First-principles data

At the DFT (PBEsol) level, RhPt₂Mg₃ [P4/mmm] shows an average volume per atom of 15.0 Å³/atom. According to PET-OMat-S+D3(BJ) (machine-learned potential), TeO₃ (tellurium trioxide) [R-3c] (at 2 GPa) has an average volume per atom of 11.5 Å³/atom. Experiment gives TeO3 (R-3c) at ambient pressure a volume of 11.35 Å³/atom (diffraction). At the DFT (PBEsol) level, BeZn₄S₅ [I-4m2] (+2.4% biaxial strain in the (001) plane) shows an average volume per atom of 18.5 Å³/atom. According to hybrid DFT (HSE06), ordered Ga₀.₂₅In₀.₇₅As [P2/m] (at 6 GPa) has an average volume per atom of 20.7 Å³/atom.